Simulation summary

formula & symmetry & system & functional & remark & result & measured \\
\hline
CdF2 & - & 2D sheet, uniaxial strain of +0.8% parallel to the shortest primitive vector & RPBE & doubtful & reciprocal of the direction-averaged inverse hole effective mass 4.059 mₑ & - \\
Ti4HfSe10 & P-3m1, trigonal & under uniaxial strain of +1.5% in the [1-100] direction & DFT-LDA & - & average DOS within approximately ±0.4 eV of the Fermi level 0.310 states/eV per atom & - \\
GaScCu2O4 & P-3m1, trigonal & - & PW91 & - & electron band mass 0.46 mₑ & - \\
Ga3Al3P5As & P3m1 & -0.5% biaxial strain in the (0001) plane & PET-OMat-S+D3(BJ) (machine-learned potential) & - & energy relative to the unstrained structure 0.567 meV per atom; average in-plane stress (tensile positive) -0.918 GPa & - \\
Ga2CaSi2O8 & P-3c1, trigonal & - & PBEsol0 & - & calculated direct band gap 6.327 eV & - \\
Sn2Zr3Ba3C2 & P-4m2, tetragonal & - & PET-MAD-S 1.6 (machine-learned potential) & - & atomic volume 25.9 Å3/atom & - \\
InNi2Mg & Fm-3m, cubic & lattice fixed to that of MgAg2In & PET-OMat-S (machine-learned potential) & - & lowest optical-branch frequency at the BZ center (negative for an imaginary mode) -55.08 cm-1 & - \\
FeSrO2 & P4/mmm, tetragonal & AFM, alternating (110) planes & WC & - & maximum local spin moment 3.233 μB; energy difference E − E(FM start) 118.2 meV per Fe atom & FeSrO2 (P4/mmm): ordered moment = 3.6 μB (for Fe, at 10 K, by neutron diffraction, on a powder) \\
RuBiO3 & R3c, rhombohedral & at a pressure of 5 GPa & CHGNet 0.3.0 (machine-learned potential) & - & stiffness matrix element C44 36.56 GPa; polycrystalline Poisson's ratio ν (Hill average) 0.430; aggregate compressional wave velocity VP 4.803 km s⁻¹; polycrystalline shear wave velocity 1.678 km s⁻¹; Debye temperature from elastic constants 246.1 K & - \\
NbTaZr2S4Se4 & - & 2D sheet & GGA-PBEsol & - & calculated electronic band gap 0.00 eV & - \\
VTiBa2O6 & P4/mmm, tetragonal & uniaxial ε_[001] = +3%, ε⊥ = 0 & SevenNet-0 (machine-learned potential) & - & energy relative to the unstrained structure 6.501 meV per atom; tension-positive uniaxial stress 4.163 GPa & - \\
BiAuBa & P63/mmc, hexagonal & at a pressure of 1 GPa & r²SCAN & - & unit-cell parameter a 4.905 Å; cell length c 9.285 Å; volumetric mass density 9.325 g/cm3; average distance from each atom to its closest neighbor 3.109 Å; mean bond length between the Au site and its 3 nearest neighbours 2.832 Å & BiAuBa (P63/mmc) at ambient pressure: a = 4.886, c = 9.241 Å (diffraction) \\
Ru5Re3 & Pmm2, orthorhombic & - & GGA-PBE & - & average DOS within approximately ±0.2 eV of the Fermi level 0.751 states/eV per atom & - \\
TiZrPb2O6 & Pmm2, orthorhombic & - & DFT-LDA & - & atomic volume 13.2 Å3/atom & - \\
Al2AsSb & R3m, rhombohedral & - & DFT-LDA & - & formation energy per atom -0.26 eV per atom & - \\
Sn5O6 & P21/c, monoclinic & - & rev-vdW-DF2 & - & electron band mass 0.67 mₑ & - \\
Y4Sb2Te3 & P-43m, cubic & - & GGA-PBE & - & formation energy per atom -0.77 eV per atom & - \\
ReTlS4 & I41/amd, tetragonal & at a pressure of 1 GPa & revTPSS & - & electron band mass 0.63 mₑ & - \\
Cd8Se5Te3 & P3m1, trigonal & (0001) biaxial strain, ε = -3% & GGA-PBEsol & - & unit-cell parameter a 4.282 Å; cell length c 29.64 Å; volumetric mass density 5.918 g/cm3; average distance from each atom to its closest neighbor 2.656 Å; smallest first-neighbour distance of tellurium 2.745 Å; longest center-to-vertex distance in the Te coordination polyhedron 2.804 Å & - \\
SnIn2La & P4/mmm, tetragonal & - & GGA-PBE & doubtful & average Fermi velocity 5.556 10⁵ m/s & - \\
CuLaOSe & P4/nmm, tetragonal & (001) biaxial strain, ε = +2% & GGA-PBE & - & low-frequency dielectric constant 26.4 & - \\
cubic Ti3Sb & - & - & PET-OMat-S (machine-learned potential) & - & atomic volume 17.8 Å3/atom & volume = 17.76 Å³/atom (diffraction) \\
InScO3 & R32, rhombohedral & - & HSEsol & - & calculated electronic band gap 4.43 eV & - \\
FeLiAs & P4/nmm, tetragonal & under uniaxial strain of +0.5% in the [001] direction & LAK & - & calculated electronic band gap 0.00 eV & - \\